DFT results

MgZnSeTe (R3m)
functional: r²SCAN
hole mass (harmonic mean over directions): 0.294 m_e

Al7As4Sb3 (R3m), on the lattice of Al7P4Sb3
functional: HSE
calculated band gap: 1.09 eV
experiment: Al7As4Sb3 (alloy, F-43m): band gap = 1.64 eV (film, photocurrent spectrum)

Cu2GaAlSeS3 (P1)
functional: GGA-PBEsol
longitudinal speed of sound in a polycrystal: 5.484 km/s
transverse speed of sound in a polycrystal: 2.836 km/s
elastic Debye temperature: 354.8 K

RhPCl2 (P3m1)
functional: M08-HX
calculated band gap: 5.56 eV